Relaxed structures from a DFT study of cubic SrTiO3 (Pm-3m) with F on 1.23% of the O sites (6.2×10²⁰ cm⁻³); periodic array of neutral dopants, at the undoped r2SCAN lattice

They can include metastable forms, forms that only their symmetry keeps from distorting, and reference structures, such as a clean host or a free molecule. Many lattices were held, and may come from another functional.

A doped cell (1 F, 80 O, 27 Sr and 27 Ti atoms), relaxed in r2SCAN on the undoped crystal's lattice:
135
Lattice="11.72 0 0 0 11.72 0 0 0 11.72" pbc="T T T"
O 1.908 1.953 0.021
O 5.86 1.953 0.011
O 9.812 1.953 0.021
O 1.955 5.857 0.001
O 5.86 5.86 0
O 9.765 5.857 0.001
Sr 3.905 7.813 0
Sr 7.815 7.813 0
O 1.955 9.77 0.001
O 5.86 9.767 0
O 9.765 9.77 0.001
O 1.908 0.021 1.953
O 5.86 0.011 1.953
O 9.812 0.021 1.953
F 0 1.953 1.953
Ti 2.082 1.953 1.953
O 3.909 1.953 1.953
Ti 5.86 1.953 1.953
O 7.811 1.953 1.953
Ti 9.638 1.953 1.953
O 1.908 3.885 1.953
O 5.86 3.895 1.953
O 9.812 3.885 1.953
O 3.904 5.833 1.953
O 7.816 5.833 1.953
O 0 5.877 1.953
Ti 1.951 5.86 1.953
Ti 5.86 5.857 1.953
Ti 9.769 5.86 1.953
O 1.971 7.813 1.953
O 5.86 7.813 1.953
O 9.749 7.813 1.953
O 0 9.749 1.953
Ti 1.951 9.767 1.953
O 3.904 9.793 1.953
Ti 5.86 9.77 1.953
O 7.816 9.793 1.953
Ti 9.769 9.767 1.953
O 1.908 1.953 3.885
O 5.86 1.953 3.895
O 9.812 1.953 3.885
Sr 0 3.935 3.935
Sr 3.915 3.938 3.938
Sr 7.805 3.938 3.938
O 1.955 5.857 3.906
O 5.86 5.86 3.907
O 9.765 5.857 3.906
Sr 0 7.813 3.908
Sr 3.905 7.813 3.907
Sr 7.815 7.813 3.907
O 1.955 9.77 3.906
O 5.86 9.767 3.907
O 9.765 9.77 3.906
Sr 0 11.692 3.935
Sr 3.915 11.689 3.938
Sr 7.805 11.689 3.938
O 3.904 1.953 5.833
O 7.816 1.953 5.833
O 1.955 0.001 5.857
O 5.86 0 5.86
O 9.765 0.001 5.857
O 0 1.953 5.877
Ti 1.951 1.953 5.86
Ti 5.86 1.953 5.857
Ti 9.769 1.953 5.86
O 1.955 3.906 5.857
O 5.86 3.907 5.86
O 9.765 3.906 5.857
O 0 5.857 5.857
Ti 1.953 5.863 5.863
O 3.907 5.86 5.86
Ti 5.86 5.866 5.866
O 7.813 5.86 5.86
Ti 9.767 5.863 5.863
O 1.952 7.813 5.86
O 5.86 7.813 5.862
O 9.768 7.813 5.86
O 0 9.77 5.857
Ti 1.953 9.763 5.863
O 3.907 9.766 5.86
Ti 5.86 9.761 5.866
O 7.813 9.766 5.86
Ti 9.767 9.763 5.863
Sr 3.905 0 7.813
Sr 7.815 0 7.813
O 1.971 1.953 7.813
O 5.86 1.953 7.813
O 9.749 1.953 7.813
Sr 0 3.908 7.813
Sr 3.905 3.907 7.813
Sr 7.815 3.907 7.813
O 1.952 5.86 7.813
O 5.86 5.862 7.813
O 9.768 5.86 7.813
Sr 0 7.813 7.813
Sr 3.904 7.813 7.813
Sr 7.816 7.813 7.813
O 1.952 9.767 7.813
O 5.86 9.765 7.813
O 9.768 9.767 7.813
Sr 0 11.719 7.813
O 0 1.953 9.749
O 1.955 0.001 9.77
O 5.86 0 9.767
O 9.765 0.001 9.77
Ti 1.951 1.953 9.767
O 3.904 1.953 9.793
Ti 5.86 1.953 9.77
O 7.816 1.953 9.793
Ti 9.769 1.953 9.767
O 1.955 3.906 9.77
O 5.86 3.907 9.767
O 9.765 3.906 9.77
O 0 5.857 9.77
Ti 1.953 5.863 9.763
O 3.907 5.86 9.766
Ti 5.86 5.866 9.761
O 7.813 5.86 9.766
Ti 9.767 5.863 9.763
O 1.952 7.813 9.767
O 5.86 7.813 9.765
O 9.768 7.813 9.767
O 0 9.77 9.77
Ti 1.953 9.763 9.763
O 3.907 9.766 9.766
Ti 5.86 9.761 9.761
O 7.813 9.766 9.766
Ti 9.767 9.763 9.763
Sr 0 3.935 11.692
Sr 3.915 3.938 11.689
Sr 7.805 3.938 11.689
Sr 0 7.813 11.719
Sr 0 11.692 11.692
Sr 3.915 11.689 11.689
Sr 7.805 11.689 11.689
